[WC] Sn3HfO8 (Cmmm), Sb atom occupying a Sn lattice site (SbSn) (site 1 of 2), 1 in every 6 substituted: calculated widest gap near the Fermi level = 1.076 eV, calculated gap between filled and empty levels = 0.000 eV
[DFT (PBE)] ZnHg2S2Se (P3m1), neutral Se monovacancy (VSe), 24 atoms per supercell: calculated widest gap near the Fermi level = 0.485 eV, calculated gap between filled and empty levels = 0.485 eV
[DFT (PBEsol)] Al2Ga6P7As (P3m1), neutral Ga monovacancy (VGa) (site 5 of 6), 48 atoms per supercell (remark: doubtful): calculated widest gap near the Fermi level = 0.578 eV
[r2SCAN+D3(BJ)] Hf3S5Se (P3m1), neutral Se self-interstitial (Se_i), 36 atoms per supercell (remark: doubtful: the cell, or its vacuum, may be too small for this result): calculated widest gap near the Fermi level = 0.887 eV, calculated gap between filled and empty levels = 0.887 eV [measured: undoped Hf3S5Se (alloy, P-3m1): band gap 1.73 eV (300 K, optical absorption edge)]
[HSE06 hybrid DFT] Sb2Se3, I atom occupying a Se lattice site (ISe) (site 1 of 3) in a sheet, I doping level: 5.56% (remark: doubtful): calculated widest gap near the Fermi level = 0.917 eV
[PBE0@PBE] Zn3MgO4 (Pm-3m): calculated widest gap near the Fermi level = 3.769 eV, calculated gap between filled and empty levels = 3.769 eV [measured: Mg0.25Zn0.75O (alloy, wurtzite, P63mc): band gap 3.8 eV (film, 300 K, optical absorption)]
[PBE+D3(BJ)] Mg3S2Se (P3m1): calculated widest gap near the Fermi level = 2.788 eV, calculated gap between filled and empty levels = 2.788 eV
[DFT (PBEsol)] Al5P2As3 (R3m), Zn atom occupying an Al lattice site (ZnAl) (site 3 of 5), 1 in every 15 substituted (remark: doubtful: it relaxed to a cell whose proportions differ from the given one's by over 8%): calculated widest gap near the Fermi level = 0.992 eV, calculated gap between filled and empty levels = 0.000 eV
[DFT (PBE)] TiZrSn2O6 (R3m), In atom occupying a Zr lattice site (InZr), 1 in every 4 substituted: calculated widest gap near the Fermi level = 2.041 eV, calculated gap between filled and empty levels = 0.000 eV
[PBE+D3(BJ)] GeSiN2O (Cm), S atom occupying a N lattice site (SN) (next to 2 Ge and 1 Si), 1 in every 12 substituted: calculated widest gap near the Fermi level = 2.267 eV, calculated gap between filled and empty levels = 0.000 eV
[revPBE] Al2AsP (P-4m2), neutral As-on-P antisite defect (AsP), 32 atoms per supercell: calculated widest gap near the Fermi level = 1.339 eV, calculated gap between filled and empty levels = 1.339 eV
[DFT (PBE)] ZnMg6S7 (R-3m): calculated widest gap near the Fermi level = 1.867 eV, calculated gap between filled and empty levels = 1.867 eV
[DFT-LDA] InGaN2 (P3m1), neutral N vacancy (next to 1 Ga and 3 In), 36-atom cell: calculated widest gap near the Fermi level = 1.255 eV, calculated gap between filled and empty levels = 0.000 eV [measured: In0.5Ga0.5N (alloy, wurtzite, P63mc): band gap 1.75 eV (film, 295 K, optical absorption)]
[DFT-LDA] SiGe5N8 (Pm), neutral Ge monovacancy (VGe) (site 4 of 5), 28 atoms per supercell: calculated widest gap near the Fermi level = 1.853 eV, calculated gap between filled and empty levels = 0.000 eV
[HSE03] Nb2Ba4O9 (P6_3/m): calculated widest gap near the Fermi level = 4.890 eV, calculated gap between filled and empty levels = 4.890 eV
[r2SCAN meta-GGA] MgSe2O5 (Pbcn), neutral Mg vacancy, 32-atom cell: calculated widest gap near the Fermi level = 2.081 eV, calculated gap between filled and empty levels = 2.081 eV
[DFT (PBE)] Ag2ClBr (R-3m), neutral Ag self-interstitial (Ag_i), 28-atom supercell under -1.5% (0001) biaxial strain ({111} of the parent cubic lattice): calculated widest gap near the Fermi level = 0.514 eV, calculated gap between filled and empty levels = 0.000 eV
[HSE06@PBE] HfSnSi2O8 (I-4m2), Ge substituting for Sn, 1 in 4: calculated widest gap near the Fermi level = 3.824 eV, calculated gap between filled and empty levels = 3.824 eV
[HSE03] Li2ZrF6 (P-31m), neutral Cu interstitial, 27-atom cell: calculated widest gap near the Fermi level = 2.971 eV, calculated gap between filled and empty levels = 1.088 eV, net spin moment of the cell = 1 μB, largest spin moment on one atom = 0.191 μB
[r2SCAN meta-GGA] Ag2Ga2TeSe3 (Fmm2), Zn substituting for Ga, 1 in 8: calculated widest gap near the Fermi level = 0.214 eV, calculated gap between filled and empty levels = 0.000 eV
[r2SCAN meta-GGA] Mo3WSe8 (Pmm2): calculated widest gap near the Fermi level = 0.862 eV, calculated gap between filled and empty levels = 0.862 eV
[r2SCAN meta-GGA] SnCd2S3 (P-3m1): calculated widest gap near the Fermi level = 0.293 eV, calculated gap between filled and empty levels = 0.293 eV
[PBE0] AlInCdO4 (R3m), Ag atom occupying a Cd lattice site (AgCd), 1 in every 4 substituted: calculated widest gap near the Fermi level = 1.178 eV, calculated gap between filled and empty levels = 0.000 eV, net spin moment of the cell = 1 μB, largest spin moment on one atom = 0.283 μB
[HSE06@PBE] BiSb3Te6 (Cm), neutral Te monovacancy (VTe) (site 2 of 6), 30 atoms per supercell: calculated widest gap near the Fermi level = 0.452 eV, calculated gap between filled and empty levels = 0.452 eV [measured: undoped BiSb3Te6 (alloy, R-3m): band gap 0.17 eV (FTIR absorption edge)]